DFT results

Crystal	Space group	System	Method	Volume per atom [Å^3/atom]	measured
Ag2P	Fm-3m	-	PET-MAD-S 1.6 (machine-learned potential)	18.6	-
TaTiRu3Co3	P4mm	-	SevenNet-0 (machine-learned potential)	13.3	-
LaLuTa2O8	C2	-	MACE-MPA-0 (machine-learned potential)	13.0	-
Al4ZrTiO10	Amm2	-	MACE-MPA-0 (machine-learned potential)	11.0	-
RuPd2NiGe2	P-4m2	ε_[001] = +0.5%, uniaxial	SOGGA	14.0	-
BeNa2SiSe4	I-4	-	DFT-PBEsol	23.0	-
ordered In0.5Ga0.5Sb	Pmc2_1	-	DFT (LDA)	30.6	-
VRuCo2	P4/mmm	-	DFT-PBEsol	11.4	-
ordered Hg0.25Zn0.75Te	Pmm2	-	PET-OMAD-S (machine-learned potential)	29.5	-
LaCuSb	P-6m2	-	hybrid DFT (HSE06)	24.9	-
ZrTiO4	C2	-1.5% biaxial strain in the (001) plane	DFT (r2SCAN)	12.8	-
YRh2NiB	P4/mmm	ε_[100] = +1%, uniaxial	DFT-PBEsol	13.7	-
HfCuAl2	C2/m	-	PET-MAD-S 1.6 (machine-learned potential)	15.6	-
Na2SnCl4F2	C2/m	-	DFT (r2SCAN)	21.3	-
WGe2	I4/mmm	ε_[100] = +1.5%, uniaxial	optB88-vdW	15.7	-
CaHf2Pt3	P4/mmm	-	DFT-PBEsol	19.3	-
WSTe	R3m	at 3 GPa	r²SCAN+D3(BJ)	20.3	-
IrSb3	Im-3	(111)-plane biaxial strain: -0.8%	SOGGA	24.4	unstrained IrSb3 (Im-3): volume 24.73 Å³/atom (diffraction)
NbSnS2Se2	P-6m2	under 1.5 GPa pressure	r²SCAN+D3(BJ)	21.3	-
Sr2Sb2O5	C2/m	-	hybrid DFT (HSE06)	18.4	-
CdZn2S3	I-4m2	(001)-plane biaxial strain: +3%	vdW-DF-cx	22.1	-
Cs2K2Mg4SbAs3	I4mm	-	PET-OMat-S+D3(BJ) (machine-learned potential)	29.7	-
TaNbNi	Fmmm	-	DFT-PBEsol	15.2	-
LiYTe2	P-3m1	-	DFT-PBEsol	27.3	-